Calculated properties

ordered Hf0.5Zr0.5CuGa (P-6m2), +0.5% axial strain in the [0001] direction
functional: optB88-vdW
calculated band gap: 0.00 eV

LaLu2TaO7 (Cmcm)
functional: HSE06
calculated smallest direct gap: 5.341 eV

C6H6TlIO2 (P-1), lattice fixed to that of C6H6AlIO2
functional: vdW-DF2
calculated smallest direct gap: 2.703 eV

CaPb4Pd (Cmcm)
functional: r2SCAN
energy of formation: -0.33 eV per atom

MnCd2 (P4/mmm), on the lattice of MnAl2
functional: PBEsol
transverse speed of sound in a polycrystal: 2.795 km/s
elastic Debye temperature: 374.5 K

Bi2CdS4 (C2/m)
functional: r2SCAN
energy of formation: -0.55 eV per atom

Ba2CuPt3Sn4 (P-4m2)
functional: HSEsol+SOC
volume: 23.2 Å³ per atom

ordered Ta0.5Nb0.5N (Imm2), (001) biaxial strain, ε = +0.8%
functional: PBEsol
density of states within about 0.2 eV of the Fermi level: 0.070 states/eV per atom
energy relative to the unstrained cell: 3.077 meV/atom
mean in-plane stress, positive in tension: 6.044 GPa

Ge2LaRu2Sr (P4mm)
functional: PET-OMAD-S (machine-learned potential)
energy of formation: -0.61 eV per atom

Fe3O5Sr2 (Cmmm), lattice fixed to that of Sr2Cu3O5
functional: r2SCAN
mean distance to the nearest neighbour: 2.069 Å
mean distance from the Fe site to its 4 nearest neighbours: 1.952 Å

NiTa7 (I4/mmm)
functional: r2SCAN
reflectance at 589 nm: 63.16 %
refractive index at 193 nm: 1.669
extinction coefficient at 193 nm: 2.998

orthorhombic barium titanate
functional: MS2
remark: doubtful
volume: 12.7 Å³ per atom
experimental value: volume 12.87 Å³/atom (diffraction)

Nb3Ru5Ti2 (P4/mmm)
functional: r2SCAN
lattice constant a: 3.080 Å
lattice constant c: 16.02 Å
density: 9.613 g/cm³
mean distance to the nearest neighbour: 2.685 Å

Au3In2Ni (P3m1)
functional: PBEsol
density of states within about 0.2 eV of the Fermi level: 0.420 states/eV per atom

ZrCo5Al2 (R-3m), on the lattice of VCo5Al2
functional: HISS
remark: doubtful: the cell isn't fully relaxed
net moment: 0.56 μB per atom

LaO6Sr2Ta (R-3), lattice fixed to that of Ba2LaTaO6
functional: PBEsol
shear modulus (Hill average): 51.64 GPa
Young's modulus (Hill average): 132.1 GPa
elastic constant C11: 186.8 GPa
elastic constant C12: 77.21 GPa
elastic constant C13: 50.91 GPa